First-principles data

When Hg3Se2Te in Cm is calculated with DFT (r2SCAN), the average volume per atom is 31 Å^3/atom.

When rhombohedral Pb3 Se4 Sn2 Te1 in R3m is calculated with r²SCAN+rVV10, the average volume per atom is 29 Å^3/atom.

We ran SevenNet-0 (machine-learned potential) on orthorhombic Fe1 Zn2 in Cmcm (remark: doubtful: it relaxed to a cell whose proportions differ from the given one's by over 8%) and found that its average volume per atom is 14 Å^3/atom.

When tetragonal As1 N1 Y2 in P4/mmm (at 10 GPa) is calculated with hybrid DFT (HSE06), the average volume per atom is 18 Å^3/atom.

We ran HISS+SOC on orthorhombic ordered InP0.8Sb0.2 in Imm2 and found that its average volume per atom is 27 Å^3/atom.

When tetragonal strontium tungstate (-1.6% uniaxial strain along [110]) is calculated with PET-MAD-S 1.6 (machine-learned potential), the average volume per atom is 15 Å^3/atom.

We ran PET-OMAD-S (machine-learned potential) on orthorhombic La1 N6 W2 Y1 in Amm2 and found that its average volume per atom is 14 Å^3/atom.

We ran DFT-LDA on monoclinic NaHSe (sodium hydrogen selenide) in P21/m and found that its average volume per atom is 18 Å^3/atom.

When Sr4Au4Bi3Sb in P-43m is calculated with DFT (r2SCAN), the average volume per atom is 30 Å^3/atom.

We ran MS-B86bl on tetragonal As2 Ba1 Pd1 Zn1 in I-4m2 and found that its average volume per atom is 22 Å^3/atom.

When tetragonal RuSe2 (ruthenium diselenide) in P42/mnm is calculated with GAM, the average volume per atom is 21 Å^3/atom. In the lab, RuSe2 (Pa-3) shows a volume of 17.42 Å³/atom (diffraction).

When tetragonal ordered ZrW0.5Mo0.5 in P4mm is calculated with DFT-LDA, the average volume per atom is 18 Å^3/atom.